Simulation summary

Task: estimate the HSE06 result for AsIn₆P₄Sb (No. 6) (remark: doubtful: it includes the strain energy of another functional's geometry).
Answer: enthalpy of mixing ΔH_mix from the Pmm2 end members In₃P₂As and In₃P₂Sb 1.061 meV per atom

Task: estimate the r2SCAN result for a thin film exposing the (100) face of AuBaSn (about 10 Å thick (on the ordered crystal's own axes)).
Answer: N(E) within ~0.2 eV of EF 0.355 states/eV per atom

Q: What does r2SCAN give for ordered Ta₂.₅Nb₀.₅S₄ (No. 6)?
A: The mean Nb–neighbor distance (8 nearest neighbors) is 2.617 Å and the mean Ta–neighbor distance (8 nearest neighbors) is 2.610 Å.

Task: estimate the MACE-MPA-0 (machine-learned potential) result for CsRbCd2SbAs (Imm2).
Answer: volume per atom 35.3 Å³/atom

Q: What does rev-vdW-DF2 give for a (0001)-oriented surface of Ir₃Ta (No. 166) (11.1 Å film)?
A: The workfunction is 5.59 eV.

Q: What does BEEF-vdW give for R-phase BiFeO₃?
A: The computed widest gap in the density of states around EF is 1.037 eV and the computed energy gap between occupied and unoccupied states is 1.037 eV.

Task: estimate the PBEsol result for Sc10Sb5As3Se2 (Pm).
Answer: N(E) within ~0.4 eV of EF 0.312 states/eV per atom and enthalpy of mixing ΔH_mix from the I4/m end members Sc₅Sb₄Se and Sc₅As₄Se 22.42 meV per atom

Q: What does EV93 give for a (11-20)-oriented surface of HfN₄TiZr₂ (No. 187) (6.2 Å film)?
A: The N(E) within ~0.2 eV of EF is 0.505 states/eV per atom.

Task: estimate the PET-OMAD-S (machine-learned potential) result for BeCuGaSe₄Zn (No. 82).
Answer: volume per atom 20.4 Å³/atom

Task: estimate the PBEsol result for a neutral oxygen vacancy defect (next to 2 Bi and 1 In) in BiInO₄ (No. 13) (24-atom cell, from the pure elements).
Answer: formation energy 1.69 eV

Q: What does HSEsol give for a neutral selenium vacancy defect (site 3 of 10) in Pt₂Se₁₀Ta₂Ti (No. 1) (30-atom cell)?
A: The N(E) within ~0.4 eV of EF is 0.249 states/eV per atom.

Q: What does r2SCAN give for a thin film exposing the (100) face of In₃Pd₂ (about 11 Å thick)?
A: The workfunction is 4.49 eV.

Q: What does HSE06 give for Cd3Zn2SSe4 (R3m)?
A: The computed E_gap is 1.64 eV.

Task: estimate the PET-OMat-S (machine-learned potential) result for AgGaS₂ (No. 140).
Answer: volume per atom 20.6 Å³/atom
In the lab, AgGaS2 (I-42d) shows a volume of 21.30 Å³/atom (diffraction).

Task: estimate the SCAN result for AlGaP₂Se₄Te₄ (No. 1).
Answer: computed E_gap 0.87 eV

Q: What does HSE12s give for AlAsInSb (No. 59)?
A: The N(E) within ~0.4 eV of EF is 0.341 states/eV per atom.

Task: estimate the SOGGA result for a (11-20)-oriented surface of Ge₄S₂SnTe₃ (No. 160) (6.1 Å film).
Answer: CBM depth below vacuum 4.21 eV

Task: estimate the PET-OMAD-S (machine-learned potential) result for Ga substituting for B (site 2 of 3) in KB3S5 (P1) (1 in 12).
Answer: substitution energy E_sub -0.08 eV

Q: What does HSE06 give for Mn3Fe9Co2Ni (Cm)?
A: The N(E) within ~0.4 eV of EF is 0.404 states/eV per atom, the spin polarization P close to the Fermi level is -51.05 % and the highest spin moment of any atom is 3.433 Bohr magnetons.

Q: What does EV93 give for copper replacing nickel in Ge₂HfNi₂ (No. 139) (10% Cu)?
A: The N(E) within ~0.4 eV of EF is 0.534 states/eV per atom.

Q: What does r2SCAN+D3(BJ)-ATM give for nitrogen replacing oxygen (site 2 of 4) in CaGe₂O₇Ti (No. 5) (1 in 21)?
A: The cell spin magnetic moment is 1 Bohr magnetons and the highest spin moment of any atom is 0.659 Bohr magnetons.

Task: estimate the MACE-MPA-0 (machine-learned potential) result for a (100)-oriented surface of In₂Rh₂Sn (No. 127) (7.1 Å film).
Answer: surface energy γ 0.80 J/m^2

Task: estimate the LDA result for As₄In₇N₂P (No. 44) (remark: doubtful: it includes the strain energy of another functional's geometry).
Answer: E_f -0.11 eV/atom

Q: What does PET-OMAD-S (machine-learned potential) give for a neutral scandium-on-yttrium antisite defect in Ir₅Sc₄Y (No. 123) (40-atom cell, from the pure elements)?
A: The formation energy is -0.41 eV.

Q: What does PBEsol give for a (100)-oriented surface of CdMg₂O₄Zn (No. 121) (11.8 Å film)?
A: The E_vac − E_VBM is 6.11 eV.

Task: estimate the SevenNet-0 (machine-learned potential) result for Sb substituting for Ca in CaAgTaS4 (Cmcm) (1 in 4).
Answer: substitution energy E_sub 4.14 eV

Q: What does HSE06 give for a neutral copper vacancy defect (site 2 of 2) in Au₂Cu (No. 189) (27-atom cell, Au-rich) (remark: doubtful: it includes the strain energy of another functional's geometry)?
A: The formation energy is 0.42 eV.

Task: estimate the AM05 result for Nb substituting for Sc (13-fold site) in Sc3CoAu2 (P4/mmm) (1 in 12).
Answer: N(E) within ~0.4 eV of EF 0.901 states/eV per atom and highest spin moment of any atom 0.002 Bohr magnetons

Q: What does HSE06+D3(BJ) give for sulfur replacing selenium (site 3 of 4) in AsSe₂ (No. 12) (1 in 24)?
A: The computed widest gap in the density of states around EF is 1.095 eV and the computed energy gap between occupied and unoccupied states is 1.095 eV.

Task: estimate the r2SCAN result for Cu₆InSi (No. 25).
Answer: a-axis lattice constant 4.165 Å, cell length b 5.415 Å and lattice parameter c 4.523 Å

Task: estimate the r2SCAN+D3(BJ) result for Br substituting for Se (next to 3 Pt) in Pt3NiSe8 (R-3m) (1 in 32).
Answer: a-axis lattice constant 7.285 Å, lattice parameter c 17.08 Å, avg. dopant–NN distance (3 neighbors) 2.615 Å and volumetric strain based on volume per atom 0.361 %

Q: What does DD-r2SCANH give for a neutral oxygen vacancy defect in antifluorite ORb₂ (No. 225) (24-atom cell)?
A: The computed widest gap in the density of states around EF is 2.042 eV and the computed energy gap between occupied and unoccupied states is 1.793 eV.